| compound | symmetry | case | measured | theory | V/N [Å^3/atom] |
|---|---|---|---|---|---|
| SnGeSi6 | I-4 | 3 + 3 superlattice | - | PET-MAD-S 1.6 (machine-learned potential) | 22.1 |
| Au2InSn | P-3m1 | 2 + 2 superlattice | - | PET-OMAD-S (machine-learned potential) | 22.1 |
| Ag8InSbBi2 | P-4m2 | superlattice with a 2 + 2 repeat | - | r²SCAN+D3(BJ)-ATM | 20.8 |
| SrCaAu2Bi2 | P3m1 | superlattice with a 2 + 2 repeat | - | GGA-PBEsol | 26.8 |
| CaPdAlGe | R3m | - | - | PET-OMat-S (machine-learned potential) | 21.2 |
| Si4N4SO | Cm | - | - | GGA-PBEsol | 12.5 |
| delafossite CuAlO2 | R-3m | - | volume 10.04 Å³/atom (diffraction) | MACE-MPA-0 (machine-learned potential) | 10.3 |
| B2AsP | Pmc21 | - | - | r2SCAN meta-GGA | 12.6 |
| ZnSnTe2 | P-3m1 | superlattice with a 3 + 3 repeat | - | r2SCAN meta-GGA | 27.6 |
| Zr4Ta2BiSb | P4/mmm | superlattice with a 1 + 1 repeat | - | r2SCAN meta-GGA | 21.5 |
| BaSrCoGe | Pm | superlattice with a 1 + 1 repeat | - | GGA-PBEsol | 31.5 |
| MnCoRu4Sb2 | P4/mmm | superlattice with a 1 + 1 repeat | - | GGA-PBEsol | 14.5 |